KCuCl2 in R-3m, no. 166, +1% biaxial strain in the (0001) plane / DFT-PBEsol / lowest optical phonon frequency at Γ (imaginary shown as negative) 83.61 1/cm / average high-frequency dielectric constant 2.303 / zero-frequency electronic refractive index (directional average) 1.517 / optical birefringence (extraordinary minus ordinary) 0.144
ordered AlAs0.25Sb0.75 in P-4m2, no. 115, +1% uniaxial strain along [100] / DFT (LDA) / cell volume per atom 27 Å³/atom
ScTiV2P2 in I4mm, no. 107 / OFR2 / E_f -1.1 eV per atom
TiPdAs in P-62m, no. 189 / DFT-HSE06 / calculated bandgap 0.0 eV
YFCl2 in P63/mmc, no. 194, on the lattice of YFBr2 / HSE06+BSE / ground-state direct-exciton binding energy 1.370 eV / energy of the first bright exciton 4.997 eV / n at 589 nm including e–h interaction 1.797
gallium phosphate (GaPO4) in I-4, no. 82, +1% uniaxial strain along [110] / DFT-HSE06 / calculated bandgap 6.9 eV [measured: unstrained GaPO4 (P3121): band gap = 7.1 eV]
Cs2TaOBrCl4 in I4mm, no. 107 / DFT (LDA) / average high-frequency dielectric constant 2.963 / zero-frequency electronic refractive index (directional average) 1.721 / optical birefringence (extraordinary minus ordinary) -0.045
cubic cadmium sulfide in F-43m, no. 216 / DFT-PBEsol / cell volume per atom 25 Å³/atom [measured: volume = 24.81 Å³/atom (diffraction)]
SrMg3SnN4 in Cm, no. 8 / optB86b-vdW (remark: doubtful) / direction-averaged hole mass m_h (harmonic mean) 1.160 mₑ
Hf2Mo2CN2 in Imm2, no. 44, on the lattice of Hf2Nb2CN2 / DFT-PBEsol / DOS near E_F (about ±0.2 eV) 0.490 states/eV per atom
RaTe in Fm-3m / DFT-PBEsol / average high-frequency dielectric constant 5.968 / zero-frequency electronic refractive index (directional average) 2.443 / optical birefringence (extraordinary minus ordinary) 0.000
VIr3 in Pm-3m, at 3 GPa / HSE12+SOC / lowest optical phonon frequency at Γ (imaginary shown as negative) 126.8 1/cm